Computed values

## manganese titanium nitride (MnTiN₂) [Pna2₁, #33]
r2SCAN meta-GGA results
enthalpy of formation: -1.22 eV atom⁻¹

## indium boride (In₂B₃) [C2/m, #12]
r2SCAN meta-GGA results
D_calc: 5.52 g cm⁻³
cohesive energy of the solid: 4.65 eV atom⁻¹
total DOS at the Fermi energy: 0.08 per eV per atom

## zinc gallium oxide (ZnGa₂O₂) [P2₁/m, #11]
r2SCAN meta-GGA results
magnetic moment: 0.00 Bohr magnetons per atom

## zinc hafnium nitride (ZnHfN) [Ibam, #72]
r2SCAN meta-GGA results
cell volume per atom: 12.5 Å^3/atom

## potassium hexafluorophosphate (KPF₆) [R3̄, #148]
r2SCAN meta-GGA results
modulus of elasticity in shear: 11 GPa
elastic modulus: 29 GPa

## Cr3 Ge2 Si1 Ti3(101̄0) surface [P6̄2m, #189]
r2SCAN meta-GGA results
vacuum work function: 4.07 eV

## Mn-Cu-Sn compound MnCuSn [F4̄3m, #216]
r2SCAN meta-GGA results
magnetic moment: 1.37 Bohr magnetons per atom

## ZrOSe [P4/nmm]
r2SCAN+rVV10 results
modulus of elasticity in shear: 46 GPa
elastic modulus: 111 GPa

## cupric selenate (CuSeO₄) [Pnma, #62]
r2SCAN+rVV10 results
calculated band gap Eg: 1.18 eV

## B2 F3 O3 Sb1 [P2₁, #4]
r2SCAN+rVV10 results
magnetic moment: 0.00 Bohr magnetons per atom

## vanadium iron beryllium silicide (V₂Fe₄BeSi) [P4/mmm, #123], (101) face, no spin
r2SCAN meta-GGA results
surface energy: 3.82 J m⁻²

## Sr2Y2Se5 [Pnma]
r2SCAN+rVV10 results
D_calc: 4.87 g cm⁻³
decomposition energy (negative if stable): 25 meV atom⁻¹
cohesive energy of the solid: 5.18 eV atom⁻¹

## Rh4 Sb1 Te3 [P6₃/mmc, #194]
r2SCAN, Reuss's bound at 300 K results
r2SCAN-calculated K_Reuss at 300 K: 130.6 GPa

## As2 Ge6 Te9 [R3m, #160]
HSE06 hybrid DFT results
calculated band gap Eg: 0.00 eV

## Fe₉(OH)₂₇·5H₂O [P1, #1]
r2SCAN+U results
calculated band gap Eg: 2.41 eV

## tantalum platinum telluride (TaPtTe₃) [P2₁/m, #11]
r2SCAN+rVV10 results
cell volume per atom: 25.8 Å^3/atom

## Ag1 In1 N4 Si1 Sn2 [P2₁/c, #14]
r2SCAN+rVV10 results
cell volume per atom: 15.5 Å^3/atom

## HfOS [P213]
r2SCAN meta-GGA results
enthalpy of formation: -2.81 eV atom⁻¹

## Lu3CuO5 [P63/mcm]
r2SCAN meta-GGA results
magnetic moment: 0.00 Bohr magnetons per atom

## calcium titanium oxide (CaTi₃O₆) [Ia3̄, #206]
r2SCAN meta-GGA results
D_calc: 4.06 g cm⁻³
decomposition energy (negative if stable): 100 meV atom⁻¹
cohesive energy of the solid: 6.52 eV atom⁻¹

## arsenic(V) fluoride (AsF₅) [P6₃/mmc, #194]
r2SCAN meta-GGA results
calculated band gap Eg: 6.02 eV

## yttrium sesquioxide (Y₂O₃) [P6₁22, #178]
r2SCAN meta-GGA results
enthalpy of formation: -3.54 eV atom⁻¹
lab value: Y2O3 (cubic, Ia-3): formation enthalpy -1905 kJ/mol (thermochemical tables)

## yttrium hafnium silicide (Y₂HfSi) [P4/mbm, #127]
r2SCAN meta-GGA results
D_calc: 6.24 g cm⁻³
cohesive energy of the solid: 5.26 eV atom⁻¹
total DOS at the Fermi energy: 0.655 per eV per atom

## CeCuSe2 [P21/c]
r2SCAN meta-GGA results
remark: the magnetic order is undecided
magnetic moment: 0.25 Bohr magnetons per atom